Calculations on tetragonal KLiTiSiO5 (space group P4/nmm) with r2SCAN yield a volume of 12.0 Å³/atom.

With r2SCAN, we obtain for Zn6SnO8 (space group Fm-3m) a volume of 10.6 Å³/atom.

Calculations on orthorhombic NiVO3 (space group Cmcm) with r2SCAN yield a volume of 13.5 Å³/atom.

In experiments on LiGaO2 (Pna21), the volume is 10.75 Å³/atom (diffraction). Calculations on orthorhombic LiGaO2 (space group Pnma) with r²SCAN+rVV10 yield a volume of 8.5 Å³/atom.

With r2SCAN, we obtain for YMnFeO4 (space group P21/c) a volume of 12.6 Å³/atom.

Calculations on monoclinic LiSc6HfTa2C6Cl6 (space group C2/m) with r2SCAN yield a volume of 15.4 Å³/atom.

Calculations on monoclinic NaLiBa2B12Se2 (space group C2/m) with r2SCAN yield a volume of 13.8 Å³/atom.

Calculations on CaAl3 (space group P63/mmc) with r2SCAN yield a volume of 21.0 Å³/atom.

Calculations on cubic Sc6Nb2C7 (space group P4332) with r2SCAN yield a volume of 13.2 Å³/atom.

Calculations on K2Ni2C6O15 (space group R-3c) with r²SCAN+U yield a volume of 13.2 Å³/atom.

Calculations on CsTa20Te3Se5 (space group Cm) with r²SCAN+rVV10 yield a volume of 23.4 Å³/atom.

With r2SCAN, we obtain for trigonal TiNi3Cu (space group P-3m1) a volume of 11.4 Å³/atom.

With r²SCAN+rVV10, we obtain for elpasolite Cs2NaScBr6 (space group Fm-3m) a volume of 33.1 Å³/atom.

Calculations on monoclinic Sr2CuNi2V3O12 (space group C2/c) with r²SCAN+U yield a volume of 12.6 Å³/atom.

Calculations on orthorhombic K40Cu7AsO16Se8 (space group Imm2) with HSEsol yield a volume of 26.5 Å³/atom.

Calculations on cubic IrBe (space group Pm-3m) with r2SCAN yield a volume of 10.8 Å³/atom.

Calculations on triclinic CrTi23O48 (space group P1) with r²SCAN+U yield a volume of 11.9 Å³/atom.

Calculations on orthorhombic NiBi (space group Cmcm) with LDA yield a volume of 17.7 Å³/atom.

Calculations on orthorhombic TlBiO3 (space group Pna21) with r2SCAN yield a volume of 15.3 Å³/atom.

Calculations on monoclinic Li2PbO3 (space group C2/c) with r2SCAN yield a volume of 10.7 Å³/atom.

With r2SCAN, we obtain for orthorhombic NbO(AsO4) (space group Pna21) a volume of 15.3 Å³/atom.

With HSEsol, we obtain for triclinic Zn16Ge15BiSb31Te (space group P1) a volume of 28.2 Å³/atom.

With LDA, we obtain for monoclinic OsRh15Ge8 (space group Pm) a volume of 13.4 Å³/atom.

Calculations on WNi6Sn (space group P21/m) with r2SCAN yield a volume of 12.1 Å³/atom.

With r2SCAN, we obtain for orthorhombic Au2InAl2Sn (space group Cmc21) a volume of 20.2 Å³/atom.

Calculations on tetragonal LaNiGe3 (space group I4mm) with r2SCAN yield a volume of 18.8 Å³/atom.

With HSE06+D3, we obtain for LiAlTe2 (space group I-42d) a volume of 28.0 Å³/atom.

Calculations on tetragonal CsPd2AlGe (space group P4/nmm) with r²SCAN+rVV10 yield a volume of 22.6 Å³/atom.

With r2SCAN, we obtain for rhombohedral Ni5Nb3O12 (space group R3) a volume of 10.6 Å³/atom.

Calculations on tetragonal Ba3O(O2)2 (space group I4mm) with r2SCAN yield a volume of 18.3 Å³/atom.

With r²SCAN+rVV10, we obtain for orthorhombic Ba2TaAs3 (space group Pnma) (no spin) a volume of 31.4 Å³/atom.

With r2SCAN, we obtain for orthorhombic LaCu3 (space group Cmcm) a volume of 17.6 Å³/atom.